Calculated properties

compound & symmetry & system & functional & remark & result & experiment \\
\hline
As₂Ga₃P & P3m1 & - & GGA-PBE & - & C13 30.47 GPa; C33 142.2 GPa; C44 39.07 GPa; Poisson's ratio (Hill) 0.232; Vickers hardness (empirical model) 6.632 GPa; longitudinal acoustic velocity (polycrystalline average) 5.147 km s⁻¹ & - \\
TiSi2C3 & P3m1 & at 10 GPa & LDA & - & mean density of states in a window of roughly ±0.2 eV centred on EF 0.328 states/eV per atom & - \\
In₃Ni₂ & P3̄m1 & +1.5% isotropic strain within the (112̄0) plane & LDA & doubtful & energy difference ΔE with respect to the unstrained lattice 4.481 meV per atom & - \\
O₆PbSrTi₂ & Pmm2 & - & GGA-PBEsol & doubtful & direction-averaged hole mass mh (harmonic mean) 0.956 m0 & - \\
In3GaAl2P6 & P3m1 & +3.38% shear strain between [11-20] and [0001] & GFN1-xTB (tight binding) & - & energy difference ΔE with respect to the unstrained lattice 2.289 meV per atom; shear stress τ 0.903 GPa & - \\
BrCsGeI₂ & Pmmm & - & GGA-PBE & - & volume per atom 40.7 Å³ per atom & - \\
Br₂Cs₂Na₂O & I4/mmm & - & PBE+D3(BJ) & - & formation energy per atom -1.46 eV/atom & - \\
La₂O₅Ti & Pnma & uniaxially strained by -2% along [100] & PET-OMat-S (machine-learned potential) & - & energy difference ΔE with respect to the unstrained lattice 2.107 meV per atom; uniaxial tensile stress (negative in compression) -2.095 GPa & - \\
Cd₃S₂Te & Cmc2₁ & uniaxially strained by +1.2% along [100] & HSE06@PBE & - & calculated min. direct gap 1.733 eV & - \\
Ga₂S₃ & Imm2 & at a pressure of 4 GPa & PET-OMAD-S (machine-learned potential) & - & volume per atom 19.4 Å³ per atom & Ga2S3 (Cc) at ambient pressure: volume 21.34 Å³/atom (294 K, diffraction) \\
InSn & P6₃/mmc & - & r²SCAN & - & formation energy per atom 0.12 eV/atom & - \\
Na2Li2Se3S & P3m1 & - & HSE06@PBE & - & calculated min. direct gap 1.341 eV & - \\
GeO₂ & C222₁ & -2% isotropic strain within the (001) plane & HSE06@PBE & - & calculated VBM–CBM gap 5.39 eV & unstrained GeO2 (rutile, P42/mnm): band gap 4.68 eV (10 K, optical absorption) \\
AlTi & P4/nmm & - & GGA-PBEsol & - & mean density of states in a window of roughly ±0.2 eV centred on EF 0.940 states/eV per atom; mean magnitude of the group velocity on the Fermi surface 3.263 10⁵ m/s & - \\
AuCs & Pm3̄m & - & PET-OMAD-S (machine-learned potential) & without LO-TO splitting & highest-frequency Γ mode without LO–TO splitting 60 cm⁻¹ & - \\
epsilon-Cu₃Sn & Pmmn & +1.2% isotropic strain within the (001) plane & GGA-PBEsol & - & a-axis lattice constant 4.315 Å; lattice constant b 5.509 Å; c-axis lattice parameter 4.700 Å; mass density 9.194 g/cm3; mean nearest-neighbor separation 2.603 Å; shortest Sn–neighbor distance in the first coordination shell 2.705 Å & Cu3Sn (Pmmn): a = 4.32, b = 5.49, c = 4.74 Å (diffraction, on the paper's own axes); unstrained Cu3Sn (orthorhombic Cu3Ti type, Pmmn): density 8.9 g/cm³ \\